DFT-PBE run on orthorhombic BaPbHf2O6 (Pmm2, no. 25) (remark: doubtful) finished: hole mass (harmonic mean over directions) = 1.644 m_e
hybrid DFT (HSE06) run on orthorhombic calcium magnesium silicide (CaMgSi) (Pnma, no. 62) (remark: doubtful: the step to a band edge, which was taken from another method's bands, may not hold here) finished: calculated smallest direct gap = 0.320 eV [lab value: band gap = 0.26 eV (photoemission)]
PET-OMAD-S+D3(BJ) (machine-learned potential) run on trigonal sulfur (S) (P3_121, no. 152) (remark: doubtful: it relaxed to a cell whose proportions differ from the given one's by over 8%) finished: volume = 20.3 Å³ per atom [lab value: S (Fddd): volume = 26.15 Å³/atom (293 K, diffraction)]
DFT-PBEsol run on Re2AgZn (P4/mmm) finished: volume = 14.8 Å³ per atom